DFT results

formula	space group	system	experiment	theory	remark	result
In2SbBi	P4mm	sheet, 2 layers	-	r2SCAN+D3(BJ)	-	electron work function 4.86 eV
SnAuCu	-	(001) slab, approximately 13 Å thick	-	AM05	-	electron work function 4.38 eV
WSSe	Pm	neutral Se vacancy (site 3 of 4), 24-atom cell	WSSe (P3m1): optical gap = 1.84 eV (film, 1 layer, photoluminescence band centre)	PBE0@PBE	-	calculated largest spacing between adjacent energy levels near the Fermi level 1.756 eV; calculated highest occupied to lowest unoccupied eigenvalue gap 1.756 eV
O3-CoLiO2(11-20) slab	-	7.1 Å thick film	CoLiO2 (R-3m): work function = 4.36 eV (p-type)	DFT-LDA	-	electron work function 4.24 eV
Au	Cmcm	(11-20) biaxial strain, ε∥ = +0.8%	-	DFT (PBE)	doubtful	unit-cell edge length a 2.871 Å
NbTaO5	Pm	-	-	HSE06 hybrid DFT	-	calculated largest spacing between adjacent energy levels near the Fermi level 3.103 eV; calculated highest occupied to lowest unoccupied eigenvalue gap 3.103 eV
ordered TaAs0.25P0.75	C2	-	-	PET-OMat-S (machine-learned potential)	-	bulk modulus K 203 GPa
Al2CuAg(110) slab	P4mm	7.9 Å thick film	-	SCAN	-	electron work function 4.42 eV
InGaSe2	Pm	sheet, 2 layers	-	HSE06@PBE	-	ionization potential 5.91 eV
WSnTe4	P-6m2	In_Sn defect, 1 out of 4	-	MACE-MPA-0 (machine-learned potential)	doubtful: it includes the strain energy of another functional's geometry	ΔE_sub -0.09 eV
BiGa2Se4	P4/nnc	Al_Ga defect (site 1 of 2), 1 out of 8	-	DFT (PBEsol)	-	ΔE_sub -0.67 eV
SnZrSe4	-	Sb_Sn defect in a sheet, 1 out of 6	-	DFT (PBE)	-	electron work function 5.96 eV
MoTi(100) slab	Cmmm	10.9 Å thick film	-	DFT (PBE)	-	electron work function 3.69 eV
MgCdTe2	R3m	under -2% of biaxial strain in the (0001) plane ({111} on the underlying cubic axes)	-	DFT (PBEsol)	-	unit-cell edge length a 4.487 Å; unit-cell parameter c 22.73 Å
fcc Pt(001) slab	-	15.9 Å thick film	-	DFT (PBEsol)	-	density of states N(E) averaged over approximately EF ± 0.2 eV 1.991 states/eV per atom
orthorhombic NiGe	Pnma	(010) surface, 6.9 Å film	-	DFT (PBEsol)	-	average nearest-neighbor distance ⟨dNN⟩ 2.316 Å; film thickness t from the outermost nuclear positions 5.158 Å; min. internuclear distance 2.302 Å